First-principles data

HSE06 hybrid DFT gives TaC$_{2}$ (P6/mmm) a theoretical band gap of 0.0 eV. HISS gives MnPt$_{2}$Co$_{3}$ (C2/m) a density of states within about 0.2 eV of the Fermi level of 0.220 states/eV per atom, a spin polarisation near the Fermi level of -12.05 % and a largest spin moment on one atom of 4.355 μB. DFT-LDA gives Ni$_{3}$Cu (Pmm2) a formation energy of 0.0 eV/atom. DFT (PBEsol) gives Ba3Y4O9 (R3) (-2.4% biaxial strain in the (0001) plane) a lattice constant a of 5.901 Å, a lattice constant c of 25.68 Å, a density of 5.863 g/cm³, a mean distance to the nearest neighbour of 2.269 Å, a shortest distance from Y to its first shell of neighbours of 2.175 Å and a longest distance from Y to its first shell of neighbours of 2.400 Å. In the lab, unstrained Ba3Y4O9 (R3) shows a = 6.11, c = 25.187 Å (293 K, X-ray and neutron powder diffraction). HSE06 hybrid DFT predicts that Ge3Si13 (R3m) (on the lattice of Sn3Si13) has a theoretical band gap of 1.2 eV. optB86b-vdW predicts that C18H10Br2N2O4 (P21/c) has a theoretical band gap of 0.0 eV. r2SCAN meta-GGA gives Ca$_{2}$N$_{2}$Br (C2/c) ((010) biaxial strain, ε = -0.5%) an energy relative to the unstrained cell of 0.366 meV/atom and a mean in-plane stress, positive in tension of -0.531 GPa. r2SCAN meta-GGA gives Al4CO4 (Cmc21) (+1% uniaxial strain along [100], other dimensions held) a theoretical smallest direct gap of 4.419 eV. GAM gives Co$_{4}$Pt$_{3}$ (Imm2) a density of states within about 0.2 eV of the Fermi level of 1.004 states/eV per atom, a spin polarisation near the Fermi level of -70.58 % and a largest spin moment on one atom of 2.023 μB. MACE-MPA-0 (machine-learned potential) gives GaAl$_{4}$PAs$_{4}$ (R3m) a formation energy of -0.5 eV/atom. HSE06 hybrid DFT predicts that Hf2NiSi2 (C2/m) (-2.4% biaxial strain in the (001) plane) has a theoretical band gap of 0.0 eV. DFT-LDA gives CaCo$_{2}$Ge$_{2}$ (I4/mmm) (fixed GdCo$_{2}$Ge$_{2}$ cell) a theoretical band gap of 0.0 eV. B3LYP predicts that Pb$_{4}$SnS$_{3}$Se$_{2}$ (I4/mmm) has a theoretical band gap of 1.1 eV. HSE06 hybrid DFT gives Yb$_{4}$Bi$_{2}$O (I4/mmm) a density of 10.59 g/cm³, a mean distance to the nearest neighbour of 2.666 Å, a lattice constant a of 4.667 Å, a lattice constant c of 16.22 Å and a mean distance from the Bi site to its 9 nearest neighbours of 3.282 Å. PET-OMat-S (machine-learned potential) gives chalcopyrite LiInS$_{2}$ a formation energy of -1.0 eV/atom. DFT-LDA gives BaSnCuSe$_{3}$ (P2$_{1}$/m) (remark: doubtful: the average over energy may be far from the value at the Fermi level itself, and can even change the other way) a density of states within about 0.4 eV of the Fermi level of 0.457 states/eV per atom. r2SCAN meta-GGA predicts that Sc$_{4}$Pt$_{2}$PdLi (R$\bar{3}$m) (fixed Sc$_{4}$Pt$_{2}$PdCu cell) has a mean distance to the nearest neighbour of 2.811 Å and a mean distance from the Li site to its 8 nearest neighbours of 2.858 Å. r2SCAN meta-GGA gives TiSi2-type TiGe$_{2}$ (uniaxially strained by -1.5% along [010]) a theoretical band gap of 0.0 eV. Experiment gives unstrained TiGe2 (Fddd) a band gap of 0 eV (metallic, no gap). HSE06+D3 gives C6H4N2O4 (P21/c) (remark: doubtful) a hole mass (harmonic mean over directions) of 5.194 m_e. HSE06 hybrid DFT predicts that Ag2CO3 (P21/m) has a shortest distance from Ag to its first shell of neighbours of 2.201 Å and a longest distance from Ag to its first shell of neighbours of 2.461 Å. HISS predicts that TiMo$_{5}$ (Cmmm) has a volume of 15 Å³/atom. MACE-MPA-0 (machine-learned potential) gives Zr2MoCoIr2Si3 (Amm2) a volume of 15 Å³/atom. HSE06 hybrid DFT predicts that Ba2ZnMg (Imm2) (on the lattice of Ba2ZnAl) (remark: doubtful) has a density of states within about 0.2 eV of the Fermi level of 0.892 states/eV per atom. DFT (PBEsol) predicts that Ca$_{3}$Mg$_{2}$Li$_{2}$P$_{4}$ (P$\bar{3}$m1) has a mean electron effective mass of 0.42 m_e. HSE06 hybrid DFT predicts that Zr$_{3}$Ti$_{3}$Sn$_{2}$ (P$\bar{6}$m2) has a density of states within about 0.2 eV of the Fermi level of 0.641 states/eV per atom. DFT (PBEsol) predicts that Sc$_{2}$AsSbO$_{8}$ (Cmmm) has a hole mass (harmonic mean over directions) of 1.763 m_e, a shear modulus (Hill average) of 98.75 GPa, a Young's modulus (Hill average) of 252.9 GPa, a Poisson's ratio (Hill average) of 0.281 and a longitudinal speed of sound in a polycrystal of 7.965 km/s. optB88-vdW gives Au$_{4}$Hg$_{3}$ (Immm) (remark: doubtful: it includes the strain energy of another functional's geometry) a formation energy of -0.1 eV/atom. vdW-DF3-opt1 gives Ti$_{5}$Ge (Cmmm) a theoretical band gap of 0.0 eV. PET-OMAD-S (machine-learned potential) predicts that LaTaN$_{2}$O (Fmmm) ((100) biaxial strain, ε = +1.5%) has a volume of 13 Å³/atom. r2SCAN meta-GGA gives NaAg$_{3}$HfTe$_{4}$ (P$\bar{4}$3m) a hole mass (harmonic mean over directions) of 0.507 m_e, a shear modulus (Hill average) of 7.39 GPa, a Young's modulus (Hill average) of 20.43 GPa, an elastic constant C11 of 42.96 GPa and an elastic constant C12 of 22.14 GPa. r2SCAN meta-GGA gives MgY2Ni4Sn3 (P-4m2) (on the lattice of MgY2Ni4Ge3) a mean distance to the nearest neighbour of 2.506 Å and a mean distance from the Sn site to its first shell of neighbours of 2.395 Å. DFT (PBEsol) predicts that Y$_{2}$NiAl$_{4}$Si$_{2}$ (I4/mmm) has a density of states within about 0.2 eV of the Fermi level of 0.350 states/eV per atom.